Boltzmann equation in r2SCAN+U, with Ag's mass set to 63.5 predicts that Ag₁₁V₆O₂₆ (P1̄) (temperature: 300, mass of: Ag, mass: 63.5) (remark: without scattering by spins) has a κph along b (300 K, Peierls–Boltzmann equation, r²SCAN+U, mass substitution on one element) of 1.34 W m-1 K-1 and a phonon thermal conductivity in the c direction at 300 K from the BTE with r2SCAN+U force constants and an artificial mass for one element of 1.99 W m-1 K-1.
r2SCAN gives a (211)-oriented Th₂Pd surface (I4/mcm) a surface formation energy of 1.23 J m⁻².
r2SCAN+U gives VF3 (R-3c) a ΔEf of -3.19 eV per atom. Experimentally, it has a formation enthalpy of -1297 kJ/mol (298.15 K).
HSE06 predicts that AgBiP2Se6 (R-3) has a calculated band gap of 2.05 eV. In experiments on it, the band gap is 1.6 eV (an indirect gap, at 20 K, by optical transmission, on a thin flake).